Simulation summary

## Zn₃Hg₄CdTe₈ (space group R3m, #160)
PET-OMat-S (machine-learned potential) results
volume: 34.0 Å³ per atom

## ZnO (space group R3m, #160), +3% uniaxial strain parallel to [0001]
PBEsol+D3(BJ) results
volume: 11.8 Å³ per atom
experimental value: unstrained ZnO (P63mc): volume 11.90 Å³/atom (298 K, diffraction)

## SrIrIn2 (space group Cmcm)
PBEsol results
energy of formation: -0.41 eV per atom

## CuIr₂Mo (space group P4/mmm, #123)
RPA@r2SCAN results
energy of formation: -0.09 eV per atom

## BiGaSO6 (space group P312)
PBEsol results
volume: 11.3 Å³ per atom

## Ge₈SiC (space group Imm2, #44)
PET-OMAD-S (machine-learned potential) results
energy of formation: 0.24 eV per atom

## ZnAg₂Cu₂ (space group I4/mmm, #139), in the unit cell of Pd₂Ag₂Zn
HSE06 results
remark: without LO-TO splitting
top optical phonon: 171 cm⁻¹

## Pd₃W (space group P6₃/mmc, #194), in the unit cell of WRh₃
HSE06 results
lowest optical phonon at the zone centre (negative if imaginary): 97.53 cm⁻¹